First-principles data

formula & symmetry & case & experimental value & functional & V/N [Å^3/atom] \\
\hline
tetragonal Hf$_4$PbGeAs$_6$ & I-42m & - & - & DFT-PBEsol & 19.3 \\
Ba2PtAgN & P4/mmm & - & - & SevenNet-0 (machine-learned potential) & 28.4 \\
Sr2PoS & P4/mmm & - & - & DFT-PBEsol & 33.0 \\
cubic ordered Sr$_{0.5}$Ca$_{0.5}$In$_2$O$_4$ & F-43m & - & - & DFT-PBEsol & 14.7 \\
tetragonal ordered NaBeAs$_{0.25}$P$_{0.75}$ & I4mm & at a pressure of 3 GPa & - & DFT-PBEsol & 15.1 \\
orthorhombic PdF$_4$ & Fdd2 & biaxially strained by +0.8% in the (001) plane & unstrained PdF4 (Fdd2): volume = 12.57 Å³/atom (diffraction) & DFT-PBEsol & 12.8 \\
monoclinic ordered CuGaSe$_{1.5}$S$_{0.5}$ & C2 & at a pressure of 4 GPa & - & hybrid DFT (HSE06) & 20.2 \\
trigonal Hf$_2$N$_2$Se & P-3m1 & - & - & DFT-PBEsol & 14.7 \\
monoclinic VRh & P2/m & - & VRh (P4/mmm): volume = 13.58 Å³/atom (diffraction) & SevenNet-l3i5 (machine-learned potential) & 13.8 \\
Mg2CdZnO4 & P-4m2 & +0.5% uniaxial strain along [001] & - & DFT (r2SCAN) & 12.8 \\
orthorhombic Mn$_4$ZnGa$_3$Ge$_4$ & Amm2 & - & - & MACE-MPA-0 (machine-learned potential) & 15.0 \\
monoclinic Rb$_2$SrCd$_2$S$_4$ & C2/m & - & - & PET-OMAD-S (machine-learned potential) & 27.9 \\
orthorhombic YAlO$_3$ & Pnma & - & YAlO3 (P63/mmc): volume = 12.34 Å³/atom (diffraction) & PET-OMat-S (machine-learned potential) & 10.4 \\
thortveitite-type In2Ge2O7 & C2/m & +1% biaxial strain in the (001) plane & unstrained In2Ge2O7 (C2/m): volume = 12.73 Å³/atom (300 K, diffraction) & vdW-DF & 14.3 \\
trigonal ordered In$_{0.375}$Ga$_{0.625}$P & P3m1 & - & - & r2SCAN+D3(BJ) & 22.0 \\
rhombohedral CdAl$_4$As$_4$S & R3m & - & - & PET-MAD-S 1.6 (machine-learned potential) & 23.3 \\